First-principles data

| compound | space group | system | experiment | theory | remark | calculated band gap [eV] |
|---|---|---|---|---|---|---|
| Pt6CuSb | No. 139 | - | - | HSEsol | - | 0.00 |
| WOBr4 | I4 | -0.75% biaxial strain in the (001) plane | - | GLLB-SC | - | 1.83 |
| Ba2Cd2Sb2O | I4/mmm | on the lattice of Ba2Sr2Sb2O | - | HSE | - | 0.00 |
| Al4SiC4 | No. 186 | uniaxially strained by +1% along [0001] | unstrained Al4SiC4 (hexagonal wurtzite-type Al4SiC4, P63mc): band gap 2.5 eV (phase modulated spectroscopic ellipsometry) | HSE | - | 1.93 |
| La2NiAlO6 | No. 148 | - | - | HSE12 | doubtful: the run may have ended in a false, metastable or unconverged electronic or spin state | 0.00 |
| La4Ni8AgAuSb6 | I-42m | - | - | PBEsol+DMFT | - | 0.00 |
| NiAu5Ag2 | No. 139 | - | - | HSE | - | 0.00 |
| SrMn2O8 | No. 164 | - | - | DD-RSH-CAM | - | 4.76 |
| TaMoNiAl | No. 216 | - | - | HSE | - | 0.00 |
| Cd6Se5Te | No. 164 | - | - | HSE03 | - | 0.00 |
| WNb2O6 | No. 21 | - | - | GGA-PBEsol | - | 0.00 |
| MgGa2Se3Te | P1 | P1 order with 42% unlike pairs | - | SCAN0 | - | 3.14 |
| TaAu3 | No. 59 | fixed ZrAu3 cell | - | vdW-DF2 | - | 0.00 |
| BaCr2O5 | No. 59 | - | - | PBEsol+DMFT | - | 0.47 |
| PdAu4Ag3 | No. 139 | biaxially strained by +2.4% in the (001) plane, cell otherwise fixed | - | HSE | - | 0.00 |
| C4H12I4N2 | P-1 | at 8 GPa | - | DD-RSH-CAM | - | 2.68 |